When La2Cu4AlSn3 (space group P-4m2) is calculated with r2SCAN, the volume is 21 Å³/atom.
When TiV2 (space group I4/mmm) is calculated with r2SCAN, the volume is 15 Å³/atom.
When Hf3TiAs4 (space group P3m1) is calculated with r2SCAN, the volume is 19 Å³/atom.
We ran r2SCAN on MgAgInSn (space group Cm) and found that its volume is 24 Å³/atom.
When Sr2BiNiO6 (space group I4/m) is calculated with r²SCAN+U, the volume is 13 Å³/atom.
When Sr3OS2 (space group C2/c) is calculated with r2SCAN, the volume is 24 Å³/atom.
When Sr2Zn2AsP2 (space group C2/m) is calculated with r2SCAN, the volume is 23 Å³/atom.
We ran r²SCAN+rVV10 on Rb2VS3 (space group Cmcm) and found that its volume is 27 Å³/atom.
We ran r2SCAN on RhPt6Cu5 (space group Immm) and found that its volume is 14 Å³/atom.
When LiNiPdF6 (space group P4_2nm) is calculated with r²SCAN+U, the volume is 11 Å³/atom.
We ran r2SCAN on Ba4Bi3MnO12 (space group Im-3m) and found that its volume is 15 Å³/atom.
We ran r2SCAN on Na3InP2 (space group P2_1/c) and found that its volume is 22 Å³/atom. As measured, Na3InP2 (P21/c) has a volume of 22.15 Å³/atom (diffraction).
We ran r2SCAN on HfZr2Ni2Rh2As4 (space group Pm) and found that its volume is 17 Å³/atom.
We ran r2SCAN on PdPt3Ge2 (space group Pmc2_1) and found that its volume is 16 Å³/atom.
We ran r2SCAN on Tb5Ir4Ge10 (space group P4/mbm) and found that its volume is 19 Å³/atom.
When Ba2MgPd4Ge3 (space group P-4m2) is calculated with r2SCAN, the volume is 21 Å³/atom.
We ran r2SCAN on LuNi4Au (space group F-43m) and found that its volume is 13 Å³/atom.
We ran r2SCAN on YbIr (space group Pm-3m) and found that its volume is 19 Å³/atom. When it is measured, the volume is 18.73 Å³/atom (diffraction).
When CdZn2(PO4)2 (space group P-1) is calculated with r2SCAN, the volume is 12 Å³/atom.
When MgCo6GaC2 (space group Fm-3m) is calculated with r2SCAN, the volume is 11 Å³/atom.
When Ti5Zn2C3 (space group R-3m) is calculated with r2SCAN, the volume is 13 Å³/atom.
We ran r2SCAN on Na2CdSiS4 (space group I-4) and found that its volume is 24 Å³/atom.
When ZnPdCl5 (space group C2/c) is calculated with r2SCAN, the volume is 23 Å³/atom.
When BaMg2Zn2 (space group C2/m) is calculated with r2SCAN, the volume is 27 Å³/atom.